First-principles data

| formula | space group | system | lab value | method | remark | result |
|---|---|---|---|---|---|---|
| Hf2PbC MAX phase | - | (11-20) surface, film 8.3 angstroms in thickness | - | PBEsol | - | E_surf 2.09 J/m² |
| CsRbCa2Bi2 | P4mm | neutral Cs vacancy defect, supercell of 24 atoms | - | r2SCAN | - | greatest distance moved by any host atom 0.206 Å |
| PbClI | P4/nmm | (100) surface, film 14.2 angstroms in thickness | - | LDA | doubtful: it includes the strain energy of another functional's geometry | E_surf 0.38 J/m² |
| NbNiAl2 | I-4m2 | Cd at the Al position (site 2 of 2), 25% Cd doping | - | PBEsol | - | DOS within ~0.4 eV of EF 0.737 states/eV per atom |
| Heusler Co2MnGa | Fm-3m | Cu substituting for Mn, 1 in 8 | - | PBEsol | - | energy of substitution 0.88 eV |
| ZrPtSe4 | C2/m | neutral Li interstitial, supercell of 36 atoms | - | rVV10 | - | calculated gap between the highest occupied and lowest unoccupied levels 0.000 eV |
| VCr | Imma | (110) surface, film 5.8 angstroms in thickness | - | r2SCAN | - | E_surf 3.49 J/m² |
| Y2Pd5Cu5 | Pmmm | Zr substituting for Y (18-fold site), 1 in 4 | - | HSE06 | - | DOS within ~0.4 eV of EF 0.307 states/eV per atom |
| KPbF2Br | Cmcm | (100) surface, 8.9 Å film | - | r2SCAN | - | calculated band gap 4.52 eV |
| AsP5 | Cm | sheet, 1 layer | - | HSE06+D3 | - | cleaving energy 0.29 J/m² |
| Ta2MoN3 | P-62m | (10-11) surface, film 9.7 angstroms in thickness | - | PBEsol | - | WF 4.08 eV |
| Au3Sn2Sb2 | P-1 | - | - | PBEsol | - | DOS within ~0.4 eV of EF 0.405 states/eV per atom |
| Zr2TiGaC | Cmcm | - | - | SevenNet-l3i5 (machine-learned potential) | - | mean atomic volume 16.9 Å³ per atom |
| Cs2NaYCl6 | Fm-3m | neutral H interstitial, 30-atom cell, from the pure elements | - | r2SCAN | doubtful: it includes the strain energy of another functional's geometry | ΔEf 2.43 eV |
| In3VO4 | Imm2 | - | - | vdW-DF-C09 | - | conduction-band effective mass 0.50 m0 |
| GaAl3P3As | Amm2 | neutral antisite P on the Ga sublattice, 32-atom supercell, elemental reference states | - | r2SCAN | - | ΔEf 2.89 eV |
| Hf3TiC2N2 | P4/mmm | - | - | TM | - | DOS within ~0.4 eV of EF 0.280 states/eV per atom |
| Ba2InGaO5 | Ima2 | Hg at the Ga position, sublattice concentration 1/4 | - | LDA | doubtful: the moment doesn't fit the electron count, so bands are partly filled on this k-mesh | total magnetic moment per cell 0.745 μ_B; maximum local spin moment 0.095 μ_B |
| La5Sn2O12 | C2/m | Tl substituting for Sn, 1 in 4 | - | PBEsol | - | energy of substitution 4.97 eV |
| TaIrAl | P-62m | neutral Ir-on-Al antisite, 27-atom cell, from the pure elements | - | PET-MAD-S 1.6 (machine-learned potential) | - | ΔEf -0.20 eV |
| Sc6NiGa5 | Cmmm | (010) surface, film 13.9 angstroms in thickness | - | BEEF-vdW | - | DOS within ~0.2 eV of EF 0.687 states/eV per atom |
| In6GaSn2 | C2/m | neutral antisite Ga on the Sn sublattice, supercell of 27 atoms | - | HSE06 | - | DOS within ~0.4 eV of EF 0.411 states/eV per atom |
| Ti4CuGaN2 | P-6m2 | (11-20) surface, film 5.9 angstroms in thickness | - | PET-OMat-S (machine-learned potential) | - | E_surf 2.00 J/m² |
| MgY4Rh5 | P4/mmm | Hf at the Y position (14-fold site), sublattice concentration 1/16 | - | vdW-DF2 | - | DOS within ~0.4 eV of EF 0.464 states/eV per atom |
| LaAu2Ag2 | I4/mmm | - | - | r2SCAN | - | DOS within ~0.2 eV of EF 0.391 states/eV per atom |
| cubic CdS | F-43m | - | CdS (P63mc): transverse speed of sound 1.8 km/s (300 K), Debye temperature 210 K (300 K); CdS (wurtzite, P63mc): longitudinal speed of sound 4.24 km/s | PBEsol+D3(BJ) | - | speed of sound (longitudinal, polycrystalline) 4.256 km/s; speed of sound (shear waves, polycrystal) 1.825 km/s; elastic-constant Debye temperature TD 211.8 K |
| Ru3Rh2Co5 | P3m1 | Fe substituting for Ru (site 3 of 3), 16.7% Fe | - | PBEsol | doubtful | DOS within ~0.4 eV of EF 1.198 states/eV per atom; spin polarization near EF -7.00 %; total magnetic moment per cell 12.37 μ_B; maximum local spin moment 2.351 μ_B |
| ScNiAl4 | P2_1/m | - | - | MACE-MPA-0 (machine-learned potential) | - | GH 52.79 GPa; aggregate Young's modulus Y (VRH) 134.5 GPa; Hill-averaged Poisson ratio 0.274; speed of sound (longitudinal, polycrystalline) 6.859 km/s; speed of sound (shear waves, polycrystal) 3.829 km/s; elastic-constant Debye temperature TD 500.9 K |
| SrY2Te4 | Cmcm | (110) surface, film 8.3 angstroms in thickness | - | r2SCAN | - | E_vac − E_CBM 3.51 eV |
| VRu2Zn | Immm | - | - | PBEsol | - | calculated band gap 0.00 eV |
| orthorhombic AgAlO2 | - | S at the O position (3-fold site), sublattice concentration 1/16 | undoped AgAlO2 (Pna21): band gap 2.83 eV | HSE06 | - | calculated largest Eg near the Fermi energy 1.893 eV; calculated gap between the highest occupied and lowest unoccupied levels 1.893 eV |
| Pt4NiAu | P4/mmm | neutral Pt vacancy defect (next to 4 Au and 8 Pt), 24-atom supercell, elemental reference states | - | PBEsol | - | ΔEf 0.86 eV |